DFT results

Q: What does rVV10 give for WMo3S2Te6 (Pm)?
A: The near-Fermi-level density of states (DOS, window half-width ≈ 0.4 eV) is 0.373 states/eV per atom.

Task: estimate the r²SCAN result for the (110) surface of FeCoPdNi (P4mm) (7.2 Å film).
Answer: magnetic moment 1.51 Bohr magnetons per atom

Q: What does r²SCAN give for Hf substituting for Ta in TaPt2Pd (Pmmn) (1 in 8)?
A: The near-Fermi-level density of states (DOS, window half-width ≈ 0.4 eV) is 0.435 states/eV per atom.

Task: estimate the r²SCAN result for a (110)-oriented slab of Hf$_{2}$MnRh (about 9 Å thick, with iron in place of the outermost manganese).
Answer: magnetic moment 0.16 Bohr magnetons per atom

Task: estimate the r2SCAN+rVV10+SOC result for tin replacing silicon (SnSi) in Mn5Si3-type Zr$_{5}$Si$_{3}$ (1-in-12 replacement) (remark: doubtful: it includes the strain energy of another functional's geometry).
Answer: energy of substitution 0.88 eV

As measured, BaEu2NiO5 (Immm) has a = 3.802, b = 5.854, c = 11.512 Å (diffraction, on the paper's own axes).
Task: estimate the PBEsol result for BaEu$_{2}$NiO$_{5}$ (Immm).
Answer: length of lattice vector a 3.774 Å, b 5.774 Å and c 11.25 Å

Task: estimate the MACE-MPA-0 (machine-learned potential) result for a neutral vacancy on the aluminum sublattice (VAl) (site 1 of 2) in IrCoNi$_{2}$Al$_{4}$ (I4mm) (32-atom simulation cell, with respect to the elemental phases).
Answer: defect formation enthalpy ΔH$_{f}$ 2.53 eV

Q: What does HSE06 give for a neutral vacancy on the niobium sublattice (VNb) (next to 3 Mo, 6 Nb, 1 Ta and 4 W) in TaNb$_{3}$W$_{3}$Mo (R3m) (32-atom simulation cell, with respect to the elemental phases) (remark: doubtful: it includes the strain energy of another functional's geometry)?
A: The defect formation enthalpy ΔH$_{f}$ is 4.26 eV.

Q: What does HSE12 give for the (100) surface of Nb6WRh (I4/mmm) (11.4 Å film)?
A: The near-Fermi-level density of states (DOS, window half-width ≈ 0.2 eV) is 0.699 states/eV per atom.

Task: estimate the r²SCAN result for a 2D sheet of YFeF$_{6}$ (C2/m) (1 layer thick).
Answer: E$_{vac}$ − E$_{VBM}$ 8.77 eV

Task: estimate the EV93 result for Y$_{4}$AgAl$_{3}$(110) (P4/mmm) (t$_{film}$ = 5.0 Å).
Answer: near-Fermi-level density of states (DOS, window half-width ≈ 0.2 eV) 0.962 states/eV per atom

Task: estimate the rVV10 result for Y substituting for Mo in MoO3-II (P21/m) (1 in 8).
Answer: calculated energy gap between occupied and unoccupied states 0.623 eV

Q: What does HSE06 give for Ta$_{2}$Mo$_{5}$C$_{3}$N$_{4}$ (P-6m2)?
A: The incompressibility is 370 GPa.

Q: What does PET-OMat-S (machine-learned potential) give for SrCa$_{3}$MgIn$_{3}$ (R3m)?
A: The volume is 30.4 Å³/atom.

Task: estimate the LDA result for Pd$_{2}$AgSb(110) (Fm-3m) (t$_{film}$ = 6.8 Å).
Answer: WF 5.06 eV

Q: What does LDA give for tellurium replacing selenium (TeSe) (site 5 of 5) in HfPt$_{2}$SSe$_{5}$ (P3m1) (1-in-20 replacement)?
A: The calculated energy gap between occupied and unoccupied states is 0.021 eV.

Q: What does r²SCAN give for a neutral Te interstitial in Ag5BiTe6 (C2/m) (36-atom cell, from the pure elements) (remark: doubtful)?
A: The defect formation enthalpy ΔH$_{f}$ is 0.84 eV.

Task: estimate the r²SCAN result for the (001) face of scandium chromite (ScCrO$_{3}$) (Pnma) (t$_{film}$ = 10.0 Å) (remark: not the ground state).
Answer: EA 3.19 eV

Task: estimate the PBEsol result for Fe$_{4}$Co (Fmmm) (remark: doubtful: two programs disagree under PBEsol).
Answer: near-Fermi-level density of states (DOS, window half-width ≈ 0.2 eV) 0.985 states/eV per atom

Q: What does HSE03 give for Ag$_{5}$Te$_{2}$Se(110) (C2/c) (t$_{film}$ = 8.7 Å)?
A: The calculated minimum direct band gap is 0.159 eV.

Q: What does optB88-vdW give for antimony replacing tellurium (SbTe) in WMo$_{3}$Se$_{6}$Te$_{2}$ (Pmm2) (1-in-4 replacement) (remark: doubtful: the moment doesn't fit the electron count, so bands are partly filled on this k-mesh)?
A: The net μ$_{spin}$ per cell is 0.680 Bohr magnetons and the max. atomic spin moment m$_{s}$ is 0.133 Bohr magnetons.

Q: What does rMS-RPBEl give for Pd$_{3}$Cu(10-10) (P6$_{3}$/mmc) (t$_{film}$ = 9.3 Å) (remark: doubtful)?
A: The near-Fermi-level density of states (DOS, window half-width ≈ 0.2 eV) is 1.194 states/eV per atom.

Q: What does DSH give for yttrium replacing scandium (YSc) in Lu$_{2}$ScAlO$_{6}$ (C2/m) (1-in-4 replacement)?
A: The calculated largest gap near E$_{F}$ is 6.599 eV and the calculated energy gap between occupied and unoccupied states is 6.599 eV.

Task: estimate the PBEsol result for MgHgSe$_{2}$ (Pmn2$_{1}$).
Answer: volume 27.5 Å³/atom

Q: What does SevenNet-l3i5 (machine-learned potential) give for RbCu$_{2}$I$_{3}$ (Pnma)?
A: The formation energy from the elements is -0.71 eV/atom.

Q: What does r2SCAN+rVV10 give for manganese replacing chromium (MnCr) in beta-chromium heminitride (P-31m) (1-in-18 replacement) (remark: doubtful: the cells may be in different spin or electronic states, so their differences needn't come from the stated change)?
A: The near-Fermi-level density of states (DOS, window half-width ≈ 0.4 eV) is 0.583 states/eV per atom and the net μ$_{spin}$ per cell is 11.48 Bohr magnetons.

Task: estimate the r2SCAN+rVV10 result for ScGa$_{2}$AlO$_{6}$ (C2/c).
Answer: volume 10.7 Å³/atom

Task: estimate the r²SCAN result for CaLa$_{2}$Ni$_{4}$Ga$_{2}$(010) (C2/m) (t$_{film}$ = 6.2 Å).
Answer: WF 2.99 eV

Q: What does PBEsol give for Pd$_{2}$CuIn(100) (I4/mmm) (t$_{film}$ = 8.1 Å)?
A: The calculated bandgap energy is 0.00 eV.

Task: estimate the N12-SX result for β-strontium carbodiimide(11-20) (t$_{film}$ = 7.9 Å).
Answer: E$_{vac}$ − E$_{VBM}$ 4.71 eV

Q: What does r2SCAN+D3(BJ)-ATM give for gold replacing magnesium (AuMg) in Mg$_{2}$Y$_{3}$Al (P-3m1) (1-in-12 replacement)?
A: The energy of substitution is -1.46 eV.

Task: estimate the r2SCAN+SOC result for chlorine replacing phosphorus (ClP) in Pa$_{3}$P$_{4}$ (I-43d) (1-in-16 replacement).
Answer: near-Fermi-level density of states (DOS, window half-width ≈ 0.4 eV) 1.475 states/eV per atom